Calculations on V8Au (I4/mmm, #139) (+2% biaxial strain in the (001) plane) with r²SCAN+SOC yield a theoretical electronic band gap of 0.0 eV.

With DFT-HSE06, we obtain for BaCa5HfO8 (Immm) a theoretical electronic band gap of 5.1 eV.

Calculations on Pd2CuSn (I4/mmm) (-4.5% biaxial strain in the (010) plane) with DFT-r2SCAN yield a theoretical electronic band gap of 0.0 eV.

With DFT-HSE06, we obtain for MgHfO3 (R3c, #161) a theoretical electronic band gap of 6.9 eV.

With N12, we obtain for 2Ha-TaSe2 (+3.38% shear strain between [1-100] and [0001]) a theoretical electronic band gap of 0.0 eV. As measured, unstrained TaSe2 (P63/mmc) has a band gap of 0 eV (a metal, no gap).

Calculations on AlB2N3 (Cm, #8) (-1% uniaxial strain along [100]) with DFT (LDA) yield a theoretical electronic band gap of 2.6 eV.

Calculations on KNaS (Pnma, #62) (on the lattice of KCuS) with DFT-PBEsol yield a theoretical electronic band gap of 1.8 eV.

Calculations on Li3Co4Ni2Ge3 (Imm2, #44) with HISS yield a theoretical electronic band gap of 0.0 eV.

Calculations on Mg3NSb (Pm-3m) (at 6 GPa) with GW (G0W0 from PBE) yield a theoretical electronic band gap of 1.4 eV. In the lab, Mg3NSb (Pm-3m) shows a smallest direct gap of 1.3 eV (film, 295 K, optical absorption onset).

Calculations on CsKAgAs (Ama2, #40) with DFT-HSE06 yield a theoretical electronic band gap of 1.6 eV.

With DFT-r2SCAN, we obtain for BaCaSn3O8 (Cm) a theoretical electronic band gap of 2.8 eV.

Calculations on SrZn2N2 (P-3m1, #164) with DFT-HSE06 yield a theoretical electronic band gap of 1.7 eV. As measured, it has a band gap of 1.6 eV (powder).

Calculations on InGa4P5 (R3m) (-1% uniaxial strain along [0001]) with DFT-HSE06 yield a theoretical electronic band gap of 2.0 eV.

Calculations on Cu2InGaS4 (I-4) (+1.5% uniaxial strain along [110], other dimensions held) with DD-RSH-CAM yield a theoretical electronic band gap of 2.2 eV.

With DFT-HSE06, we obtain for SrGeS2 (Pm, #6) a theoretical electronic band gap of 1.4 eV.

Calculations on In2Al2PAs3 (R3m, #160) (+1.12% shear strain between [1-100] and [11-20]) with TASK yield a theoretical electronic band gap of 1.9 eV.

With HSEsol, we obtain for NbMoS3Se (P3m1, #156) a theoretical electronic band gap of 0.0 eV.

With DFT (LDA), we obtain for Au2Cu3In (P-62m, #189) a theoretical electronic band gap of 0.0 eV.

Calculations on Sr2Sc3InO8 (Cm, #8) (+1.5% biaxial strain in the (100) plane) with DFT-HSE06 yield a theoretical electronic band gap of 4.8 eV.

With LAK, we obtain for Pt7Ni (Fm-3m, #225) a theoretical electronic band gap of 0.0 eV.

Calculations on Na6OTe2 (P-3m1, #164) with DD-RSH-CAM yield a theoretical electronic band gap of 2.9 eV.

With r²SCAN0, we obtain for Al7P2As3N2 (R3m, #160) a theoretical electronic band gap of 1.2 eV.

Calculations on ScAlN2 (P3m1) with DFT-HSE06 yield a theoretical electronic band gap of 4.4 eV.

With BEEF-vdW, we obtain for Cd2Zn2SeS3 (C2, #5) a theoretical electronic band gap of 1.2 eV.

With PBEsol+DMFT, we obtain for Mn4Pd3Cu (P4/mmm) (remark: not the ground state) a theoretical electronic band gap of 0.0 eV.

With DFT-HSE06, we obtain for Zn2Ga2O5 (R3m, #160) (-1.5% biaxial strain in the (10-10) plane) a theoretical electronic band gap of 3.1 eV.

Calculations on MgSn3O4 (Pmm2) with GW (G0W0 from r²SCAN) yield a theoretical electronic band gap of 1.1 eV.

Calculations on Cu3AsS4 (P-43m, #215) (+2% uniaxial strain along [110]) with HISS (remark: doubtful) yield a theoretical electronic band gap of 0.9 eV. As measured, unstrained Cu3AsS4 (Pmn21) has a band gap of 1.24 eV.

With DFT-HSE06, we obtain for MoPt (Pmma, #51) (-1.6% biaxial strain in the (010) plane) a theoretical electronic band gap of 0.0 eV.

With DFT (LDA), we obtain for La2Ga2O2Se3S (Pmc21, #26) a theoretical electronic band gap of 1.8 eV.

Calculations on Hf3Co2In3 (P-62m, #189) with BLYP yield a theoretical electronic band gap of 0.0 eV.

With DD-RSH-CAM+SOC, we obtain for Cs2AuF (R-3m, #166) a theoretical electronic band gap of 3.8 eV.